First-principles data

crystal, symmetry, method, heat of formation [eV per atom], observed
Mg24Y5, No. 217, r²SCAN, -0.06, formation enthalpy = -217 kJ/mol (by calorimetry)